Computed values

When WTaAg2 [Imm2] (at 12 GPa) is calculated with AM05 (remark: doubtful: the cells may differ in a second way, such as a distortion that only some of them made, so their differences needn't come from the stated change), the density of states within about 0.2 eV of the Fermi level is 0.808 states/eV per atom and the mean Fermi velocity is 3.576 10⁵ m/s.
When Sr3MnGe2O9 [C2/c] is calculated with PBE+U, the net moment is 0.20 μB per atom.
We ran r2SCAN+D3(BJ) on ordered In0.25Ga0.25Al0.5P [P3m1] and found that its volume is 21.4 Å³ per atom.
When α-lithium aluminum oxide (-1.5% axial strain in the [0001] direction) is calculated with GW (G₀W₀@PBE), the theoretical band gap is 8.99 eV.
When ordered Ta0.5Nb0.5O2 [P-421m] is calculated with PET-OMat-S (machine-learned potential), the bulk modulus is 230 GPa.
When Au2ZnGeS4 [I-42m] is calculated with PET-MAD-S 1.6 (machine-learned potential), the energy of formation is -0.31 eV per atom.
When LaY4N5 [R-3m] ((0001) biaxial strain, ε = +2%) is calculated with DFT-PBE, the lowest optical phonon at the zone centre (negative if imaginary) is -34.61 cm⁻¹.
When Pb2MgS2Se [P-3m1] ((0001) in-plane biaxial strain of +3%, no out-of-plane cell relaxation) is calculated with GW (G₀W₀@LDA), the theoretical band gap is 1.25 eV.
When scandium niobate [P-4m2] is calculated with DFT (LDA), the energy of formation is -3.32 eV per atom.
When KLaV2O6 [P4/mmm] is calculated with DFT-PBE (remark: doubtful), the spin polarisation near the Fermi level is 48.78 %.
We ran MACE-MPA-0 (machine-learned potential) on Fe2NF [R-3m] and found that its shear modulus (Hill average) is 34.68 GPa, its Young's modulus (Hill average) is 95.78 GPa, its elastic constant C11 is 205.9 GPa, its elastic constant C12 is 84.76 GPa, its elastic constant C13 is 86.53 GPa and its elastic constant C33 is 295.3 GPa.
When ordered Zn0.5Hg0.5I2 [P-4m2] ((001) biaxial strain, ε = -2.4%) is calculated with PBE+D3(BJ), the lowest optical phonon at the zone centre (negative if imaginary) is 13.93 cm⁻¹.
When ZrMo2ReS8 [P3m1] ((0001) biaxial strain, ε = -1.2%) is calculated with GFN1-xTB (tight binding) (remark: doubtful: it relaxed to a cell whose proportions differ from the given one's by over 8%), the volume is 18.1 Å³ per atom.
We ran LAK on Nb5MoC3P3 [P3m1] and found that its density of states within about 0.4 eV of the Fermi level is 0.486 states/eV per atom.
When Zr2CN [R-3m] is calculated with PET-OMAD-S (machine-learned potential), the energy relative to the P-3m1 order is -37.84 meV/atom.
When CdMnSb2 [P4/nmm] is calculated with PBE+D2, the largest spin moment on one atom is 3.354 μB.
When BaNbPO2 [P4/mmm] is calculated with DFT-r2SCAN, the bulk modulus is 133 GPa.
When a sheet of Mg2SnSe6O is calculated with PBE+D3, the theoretical smallest direct gap is 1.576 eV.
When CSiO4 [I41md] (+2.4% axial strain in the [110] direction) is calculated with DFT-r2SCAN, the volume is 9.5 Å³ per atom.
When Mn3SnC [Pm-3m] ((001) biaxial strain, ε = +1%) is calculated with LAK, the density of states within about 0.2 eV of the Fermi level is 0.527 states/eV per atom, the spin polarisation near the Fermi level is -55.02 % and the largest spin moment on one atom is 3.114 μB. Measurements on unstrained Mn3SnC (cubic antiperovskite, Pm-3m) find an ordered moment of 2.4 μB (powder, for Mn, neutron diffraction).
When BaSrTi2O6 [Fm-3m] (-1.5% biaxial strain in the (111) plane) is calculated with DFT-PBEsol, the theoretical smallest direct gap is 1.796 eV. Measurements on BaSrTi2O6 (alloy, Pm-3m) find a smallest direct gap of 3.96 eV (film, optical transmittance).
We ran DFT-PBE on PtPdGeSi [Pmn21] and found that its lattice constant a is 3.610 Å, its lattice constant b is 5.742 Å, its lattice constant c is 6.155 Å, its density is 10.47 g/cm³, its mean distance to the nearest neighbour is 2.492 Å and its shortest distance from Si to its first shell of neighbours is 2.440 Å.
We ran DFT-r2SCAN on WTi3Si4 [Pmm2] (pressurized to 4 GPa) and found that its volume is 14.4 Å³ per atom.
When Pb4HgSnS6 [P-3m1] is calculated with DFT-PBE, the theoretical smallest direct gap is 0.417 eV.